* AuSn2Sb (R-3m), biaxially strained by +1% in the (0001) plane: LAK mean atomic volume 28.5 Å³ per atom
* LiIBr2 (P63/mmc): r2SCAN E_f -1.01 eV per atom
* Ba4CaSc3Sb4 (I-42m): PBEsol crystal density 5.149 g cm⁻³, mean nearest-neighbour (NN) spacing 3.163 Å, a-axis length 6.640 Å, c-axis length 17.72 Å, mean interatomic distance between calcium and its 8 nearest neighbouring atoms 3.208 Å, mean interatomic distance between scandium and its 8 nearest neighbouring atoms 3.166 Å
* HfZrO (P3m1): PBEsol stiffness matrix element C13 121.9 GPa, stiffness matrix element C33 310.1 GPa, stiffness matrix element C44 105.1 GPa, polarization-averaged intraband plasma energy 4.114 eV, ab-plane unscreened plasma frequency 3.328 eV, ωp ∥ c 5.351 eV
* Ca2MgSe3 (Immm): PBEsol mean atomic volume 23.6 Å³ per atom
* Au2InGaTe4 (I-42m): PBEsol E_f -0.16 eV per atom
* TiFe5 (F-43m), at 5 GPa: optB88-vdW near-Fermi-level density of states (DOS, window half-width ≈ 0.2 eV) 1.180 states/eV per atom, spin polarisation near the Fermi level -29.34 %, largest atomic spin magnetic moment 2.728 μ_B
* PbCdBr2I2 (C2/m): LDA mean atomic volume 33.3 Å³ per atom
* Cu2GeTe3 (copper germanium telluride) (Imm2), -0.75% strain applied along the [001] axis: r2SCAN (remark: without LO-TO splitting) highest-frequency Γ mode without LO–TO splitting 220 cm-1
* TlNaTeBr4Cl2 (C2): PBEsol B0 13 GPa
* CoPdCu (Imm2): PBEsol+SOC near-Fermi-level density of states (DOS, window half-width ≈ 0.2 eV) 1.198 states/eV per atom, largest atomic spin magnetic moment 1.807 μ_B, maximum absolute local orbital moment 0.099 μ_B
* hexagonal iron monogermanide (P6/mmm), biaxially strained by +3% in the (10-10) plane: r2SCAN c-axis length 4.233 Å, crystal density 6.911 g cm⁻³, mean nearest-neighbour (NN) spacing 2.511 Å, shortest Ge–neighbor distance in the first coordination shell 2.487 Å, d_max from Ge to its first coordination shell 2.571 Å, (10-10) out-of-plane strain -1.358 %; vs measured: unstrained FeGe (hexagonal, P6/mmm): c = 4.055 Å (X-ray diffraction)
* W8Hg (I4/mmm), +2.4% uniaxial strain along [001]: HSE06 mean atomic volume 16.4 Å³ per atom
* CoPt3 (C2/m): HSE06 mean atomic volume 14.7 Å³ per atom; vs measured: CoPt3 (Pm-3m): volume 14.06 Å³/atom (diffraction)
* beta-bismuth tetratitanate, biaxially strained by +1% in the (001) plane: r2SCAN softest optical mode frequency at q = 0 (negative if unstable) -59.23 cm-1
* BaAg2S2 (I41/amd): PBEsol softest optical mode frequency at q = 0 (negative if unstable) 17.34 cm-1